r²SCAN gives trigonal ZrPt3Se5Te3 in P3m1 (remark: doubtful: the average over energy may be far from the value at the Fermi level itself, and can even change the other way) a density of states N(E) averaged over approximately EF ± 0.4 eV of 0.285 states/eV per atom.
PBEsol gives rhombohedral TiSiC2 in R3m a cell length a of 3.168 Å, a cell length c of 15.98 Å, a mass per unit volume of 3.583 g cm⁻³ and an average nearest-neighbor distance ⟨dNN⟩ of 1.927 Å.
PBE gives cubic MoNi2Al intermetallic in Fm-3m an elastic stiffness constant C44 of 99.59 GPa and a ν_VRH of 0.404.
SevenNet-l3i5 (machine-learned potential) predicts that monoclinic Co2GeSi in P2_1 has a formation energy of -0.4 eV/atom.
PW91 gives orthorhombic BaPbZr2O6 (barium lead zirconium oxide) in Pmm2 (ε_biax = +2% in the (001) plane) a cell volume per atom of 15 Å3/atom.
PBEsol gives tetragonal CdHgS2 (cadmium mercury sulfide) in P-4m2 a shear modulus (VRH average) of 16.50 GPa, a VRH Young's modulus of 45.39 GPa, an elastic stiffness constant C11 of 89.40 GPa, an elastic stiffness constant C12 of 38.83 GPa, an elastic stiffness constant C13 of 54.76 GPa and an elastic stiffness constant C33 of 72.02 GPa.
PBE gives Ruddlesden-Popper Sr3Mo2O7 in I4/mmm (+2% biaxial strain in the (001) plane, other dimensions held) (remark: doubtful) a strain-induced change in total energy of 10.45 meV per atom.
PBEsol predicts that orthorhombic nickel monogermanide has a cell volume per atom of 13 Å3/atom. Measurements on it find a volume of 13.40 Å³/atom (diffraction).
LAK gives trigonal Si3Ge2Sn in P3m1 a cell volume per atom of 24 Å3/atom.
LDA predicts that a sheet of CuGaAsCl (on the lattice of CuScAsCl) has a density of states N(E) averaged over approximately EF ± 0.2 eV of 0.689 states/eV per atom.
PBE gives WC-type tantalum(IV) carbide a min. optical phonon freq. at Γ (imag. as negative) of 490.0 cm^-1.
PBE gives trigonal GeZrTiO6 in P3m1 a theoretical energy band gap of 1.6 eV.
SevenNet-0 (machine-learned potential) gives Mg3CdO4 in P2/m a shear modulus (VRH average) of 68.05 GPa, a VRH Young's modulus of 176.8 GPa, a ν_VRH of 0.299, a polycrystalline longitudinal elastic wave velocity vl of 7.027 km/s, a transverse wave speed cT in a polycrystalline solid of 3.762 km/s and a Debye characteristic temperature from elastic data of 566.5 K.
PBEsol gives LiTi2O4 spinel a cell volume per atom of 11 Å3/atom. When it is measured, the volume is 10.55 Å³/atom (diffraction).
PBE predicts that Pb2TiCrO6 in P4/mmm has a density of states N(E) averaged over approximately EF ± 0.2 eV of 0.314 states/eV per atom, a spin polarisation near the Fermi level of 100 % and a maximum local spin moment of 1.899 Bohr magnetons.
PBE predicts that monoclinic ZrTi3O8 (zirconium titanium oxide) in P2/m has a cell volume per atom of 11 Å3/atom.